DFT results

[hybrid DFT (HSE06)] Ge8S3Te5 (Pm, #6), Se-on-Te substitution (site 1 of 5), 1 of 10 replaced: theoretical largest eigenvalue gap in the neighborhood of the Fermi level = 0.282 eV, theoretical energy separation between the highest filled and lowest empty states = 0.282 eV
[hybrid DFT (HSE06)] thortveitite-type In2Si2O7, Bi-on-In substitution, 1 of 6 replaced: theoretical largest eigenvalue gap in the neighborhood of the Fermi level = 4.441 eV, theoretical energy separation between the highest filled and lowest empty states = 4.441 eV
[RS-DDH] Y3Sc2InN6 (P4mm, #99), neutral Y-on-In antisite, periodic cell with 48 atoms: theoretical largest eigenvalue gap in the neighborhood of the Fermi level = 1.056 eV, theoretical energy separation between the highest filled and lowest empty states = 1.056 eV
[hybrid DFT (HSE06)] NaAgF2 (P63/mmc, #194), neutral vacancy on the F sublattice, periodic cell with 32 atoms: theoretical largest eigenvalue gap in the neighborhood of the Fermi level = 2.158 eV, theoretical energy separation between the highest filled and lowest empty states = 0.000 eV
[DFT-LDA] Cd5ZnS3Te3 (Cm), neutral S-on-Te antisite (site 3 of 3), 36-atom cell: theoretical largest eigenvalue gap in the neighborhood of the Fermi level = 0.357 eV, theoretical energy separation between the highest filled and lowest empty states = 0.357 eV
[hybrid DFT (HSE06)] Li7TaO6 (R3, #146), Re-on-Ta substitution, 1 of 4 replaced: theoretical largest eigenvalue gap in the neighborhood of the Fermi level = 2.048 eV, theoretical energy separation between the highest filled and lowest empty states = 1.703 eV, net spin magnetization integrated over the cell = 2 μB, max. atomic spin moment ms = 1.622 μB
[DD-RSH-CAM] Mg5ZnN4 (Pmmn), Si substituting for N (6-fold site), 1 in 16: theoretical largest eigenvalue gap in the neighborhood of the Fermi level = 1.450 eV, theoretical energy separation between the highest filled and lowest empty states = 1.450 eV, net spin magnetization integrated over the cell = 1 μB, max. atomic spin moment ms = 0.221 μB
[WC] cubic RbCdF3 (Pm-3m), Ag substituting for Cd, 1 in 7: theoretical largest eigenvalue gap in the neighborhood of the Fermi level = 2.086 eV, theoretical energy separation between the highest filled and lowest empty states = 0.000 eV
[hybrid DFT (HSE06)] γ-CuMoO4 (P-1, #2), N-on-O substitution (site 6 of 12), 1 of 24 replaced (remark: doubtful): theoretical largest eigenvalue gap in the neighborhood of the Fermi level = 1.007 eV
[optB86b-vdW+U] YCuOSe (P4/nmm, #129), Ni-on-Cu substitution, 1 of 8 replaced (remark: doubtful: the run may have ended in a false, metastable or unconverged electronic or spin state): theoretical largest eigenvalue gap in the neighborhood of the Fermi level = 0.760 eV, theoretical energy separation between the highest filled and lowest empty states = 0.000 eV [lab value: undoped YCuOSe (tetragonal, P4/nmm): optical gap = 2.58 eV (powder, direct, diffuse reflection)]
[hybrid DFT (HSE06)] hexagonal InGaO3 (P63/mmc), Fe substituting for Ga, 1 in 6: theoretical largest eigenvalue gap in the neighborhood of the Fermi level = 2.964 eV, theoretical energy separation between the highest filled and lowest empty states = 2.964 eV, net spin magnetization integrated over the cell = 5 μB, max. atomic spin moment ms = 4.185 μB [lab value: undoped InGaO3 (β-Ga2O3 type, C2/m): band gap = 3.3 eV (approximate)]
[HISS] CaHfN2 (R-3m, #166), P-on-N substitution, 1 of 14 replaced: theoretical largest eigenvalue gap in the neighborhood of the Fermi level = 1.666 eV, theoretical energy separation between the highest filled and lowest empty states = 1.666 eV
[HSE06+D3(BJ)] HfSnSSe3 (P1, #1), Bi-on-Se substitution (site 2 of 3), 1 of 18 replaced: theoretical largest eigenvalue gap in the neighborhood of the Fermi level = 0.686 eV, theoretical energy separation between the highest filled and lowest empty states = 0.000 eV
[r2SCAN+rVV10] monoclinic Ag2CO3, Zr-on-Ag substitution, 1 of 12 replaced: theoretical largest eigenvalue gap in the neighborhood of the Fermi level = 0.275 eV, theoretical energy separation between the highest filled and lowest empty states = 0.000 eV [lab value: Ag2CO3 (P21/m): optical gap = 2.36 eV (from a Tauc plot for an indirect gap, at an unstated temperature, by diffuse reflectance, on a powder)]
[hybrid DFT (HSE06)] Ga4Al4NP7 (P1, #1): theoretical largest eigenvalue gap in the neighborhood of the Fermi level = 1.038 eV, theoretical energy separation between the highest filled and lowest empty states = 1.038 eV
[hybrid DFT (HSE06)] Y3Cu3Sb4 (I-43d, #220): theoretical largest eigenvalue gap in the neighborhood of the Fermi level = 0.645 eV, theoretical energy separation between the highest filled and lowest empty states = 0.645 eV
[DFT (r2SCAN)] Ca2PtO4 (Pbam, #55), neutral Pt-on-Ca antisite, periodic cell with 28 atoms: theoretical largest eigenvalue gap in the neighborhood of the Fermi level = 1.049 eV, theoretical energy separation between the highest filled and lowest empty states = 1.049 eV
[HSE06+D3(BJ)] Sn4GeSSe9 (P1, #1): theoretical largest eigenvalue gap in the neighborhood of the Fermi level = 0.623 eV, theoretical energy separation between the highest filled and lowest empty states = 0.623 eV
[TM] 2H-CuAlO2 (P63/mmc), Pt substituting for Al, 12.5% Pt: theoretical largest eigenvalue gap in the neighborhood of the Fermi level = 1.192 eV, theoretical energy separation between the highest filled and lowest empty states = 0.000 eV
[hybrid DFT (HSE06)] Cu2GaAlTe4 (I-4), Sn substituting for Al, 1 in 4: theoretical largest eigenvalue gap in the neighborhood of the Fermi level = 0.485 eV, theoretical energy separation between the highest filled and lowest empty states = 0.000 eV [lab value: Cu2GaAlTe4 (alloy, I-42d): band gap = 1.42 eV (nanostructure)]
[HLE16] Ga2SeS (Cm, #8): theoretical largest eigenvalue gap in the neighborhood of the Fermi level = 2.024 eV, theoretical energy separation between the highest filled and lowest empty states = 2.024 eV
[DFT (r2SCAN)] NaCaClBr2 (Cmcm, #63), Te-on-Br substitution, 1 of 12 replaced: theoretical largest eigenvalue gap in the neighborhood of the Fermi level = 2.738 eV, theoretical energy separation between the highest filled and lowest empty states = 1.335 eV
[r2SCANh] MgBeSe2 (Cm, #8), neutral vacancy on the Se sublattice (next to 1 Be), periodic cell with 48 atoms: theoretical largest eigenvalue gap in the neighborhood of the Fermi level = 2.723 eV, theoretical energy separation between the highest filled and lowest empty states = 2.723 eV
[hybrid DFT (HSE06)] Mg2ZnO3 (Cmmm, #65), Cd-on-Mg substitution (site 1 of 3), 1 of 16 replaced: theoretical largest eigenvalue gap in the neighborhood of the Fermi level = 3.826 eV, theoretical energy separation between the highest filled and lowest empty states = 3.826 eV
[MS-B86bl] Mg2Zn2S3Te (P3m1, #156), neutral F in an interstitial position, periodic cell with 32 atoms (remark: doubtful: the moment doesn't fit the electron count, so bands are partly filled on this k-mesh): theoretical largest eigenvalue gap in the neighborhood of the Fermi level = 0.537 eV, theoretical energy separation between the highest filled and lowest empty states = 0.000 eV
[DD-RSH-CAM] AuInTe2 (Pbcn, #60): theoretical largest eigenvalue gap in the neighborhood of the Fermi level = 1.896 eV, theoretical energy separation between the highest filled and lowest empty states = 1.896 eV
[PBE0] CdSnPSb (P1, #1): theoretical largest eigenvalue gap in the neighborhood of the Fermi level = 1.388 eV, theoretical energy separation between the highest filled and lowest empty states = 1.388 eV
[hybrid DFT (HSE06)] Al2AsSb (Pm, #6): theoretical largest eigenvalue gap in the neighborhood of the Fermi level = 1.315 eV, theoretical energy separation between the highest filled and lowest empty states = 1.315 eV
[hybrid DFT (HSE06)] rhombohedral KNbO3, Lu-on-K substitution, 1 of 7 replaced: theoretical largest eigenvalue gap in the neighborhood of the Fermi level = 3.158 eV, theoretical energy separation between the highest filled and lowest empty states = 0.000 eV
[DFT-LDA] NaLa2FeO6 (R-3, #148): theoretical largest eigenvalue gap in the neighborhood of the Fermi level = 0.807 eV, theoretical energy separation between the highest filled and lowest empty states = 0.807 eV
[hybrid DFT (HSE06)] SrScAgTe3 (P21/m), Cu substituting for Ag, 1 in 4: theoretical largest eigenvalue gap in the neighborhood of the Fermi level = 1.043 eV, theoretical energy separation between the highest filled and lowest empty states = 1.043 eV
[hybrid DFT (HSE06)] NaBC (P63/mmc, #194), Sr-on-Na substitution, Sr doping level: 12.5% (remark: doubtful): theoretical largest eigenvalue gap in the neighborhood of the Fermi level = 1.050 eV, net spin magnetization integrated over the cell = 0.444 μB, max. atomic spin moment ms = 0.035 μB